DFT results

[HSE06] Hg4SSe2Te [R3m]: formation energy from the elements = -0.27 eV per atom
[r²SCAN] Be3 Mg1 O4 [P6_3mc]: formation energy from the elements = -2.92 eV per atom
[PBEsol] platinum monogermanide [P2_13]: formation energy from the elements = -0.33 eV per atom [experimental value: PtGe (Pnma): formation enthalpy -90.79 kJ/mol (direct synthesis calorimetry)]
[HSE06] ZnInAlSeS3 [P1]: formation energy from the elements = -0.94 eV per atom
[r2SCAN+rVV10] HfV2S4Se2 [P-3m1]: formation energy from the elements = -1.25 eV per atom
[PBEsol] Al2 B1 Ga1 Sb4 [P3m1]: formation energy from the elements = 0.14 eV per atom
[HSE06] F6 Sc1 W1 [Fm-3m]: formation energy from the elements = -2.83 eV per atom
[PBEsol] CdHg2Zn2Se5 [R3m]: formation energy from the elements = -0.44 eV per atom
[rVV10] Mo3 S4 Se4 Ta1 [P3m1]: formation energy from the elements = -0.78 eV per atom
[r2SCAN+D3(BJ)] Cu2 Ga2 O5 [R3m]: formation energy from the elements = -1.33 eV per atom
[PBEsol+D3] Cd1 Cu2 S2 Se2 Si1 [Fmm2]: formation energy from the elements = -0.45 eV per atom
[r2SCAN+SOC] As1 Bi2 P1 Sc4 [P2/m]: formation energy from the elements = -1.22 eV per atom
[MS-PBEl] Al1 Rh3 [I4/mmm]: formation energy from the elements = -0.54 eV per atom
[PBEsol] As1 B2 In4 N4 P1 [Cm]: formation energy from the elements = -0.13 eV per atom
[r²SCAN] Ag2 As1 O6 P1 [P-1]: formation energy from the elements = -1.17 eV per atom
[TM] ZrNiSi [I4/mmm] (remark: doubtful: it includes the strain energy of another functional's geometry): formation energy from the elements = -0.94 eV per atom
[OFR2] N5 Ta1 W4 [Amm2]: formation energy from the elements = -0.51 eV per atom
[LDA] Mo2 Ni1 Rh1 [Pmmm] (remark: doubtful: it includes the strain energy of another functional's geometry): formation energy from the elements = -0.10 eV per atom
[optB88-vdW] Au1 Br1 Cl3 K2 [Amm2] (remark: doubtful: it includes the strain energy of another functional's geometry): formation energy from the elements = -1.44 eV per atom
[r²SCAN] As1 Cl2 I1 Zn3 [Pm]: formation energy from the elements = -0.85 eV per atom
[r²SCAN] Hg1 Li1 Rb1 Te2 [I-4m2]: formation energy from the elements = -0.90 eV per atom
[HSE06] HfTi2In3 [P-3m1] (remark: doubtful: it includes the strain energy of another functional's geometry): formation energy from the elements = -0.04 eV per atom
[HSE06] Au3 Ca2 [P-3m1]: formation energy from the elements = -0.55 eV per atom
[PET-MAD-S 1.6 (machine-learned potential)] Cu2 Ge1 [Fm-3m]: formation energy from the elements = 0.15 eV per atom
[rev-vdW-DF2] Pb4 S4 Se1 Sn1 [R-3m]: formation energy from the elements = -0.66 eV per atom
[HSE06] Au5 In1 P1 [P4/mmm] (remark: doubtful: it includes the strain energy of another functional's geometry): formation energy from the elements = 0.05 eV per atom
[LDA] GeSb4STe6 [P-3m1] (remark: doubtful: it includes the strain energy of another functional's geometry): formation energy from the elements = -0.14 eV per atom
[SCAN+rVV10] C1 Ga2 Re2 Y1 [P4/mmm] (remark: doubtful: it includes the strain energy of another functional's geometry): formation energy from the elements = -0.33 eV per atom
[mBEEF] F1 Lu1 Se1 [P4/nmm]: formation energy from the elements = -2.88 eV per atom
[mBEEF] Be1 Pb2 S3 [Immm] (remark: doubtful: it includes the strain energy of another functional's geometry): formation energy from the elements = -0.37 eV per atom
[MACE-MPA-0 (machine-learned potential)] Cu2 In1 Pt1 [P4/mmm]: formation energy from the elements = -0.21 eV per atom
[rVV10] Ga1 In5 Se6 [Cm]: formation energy from the elements = -0.47 eV per atom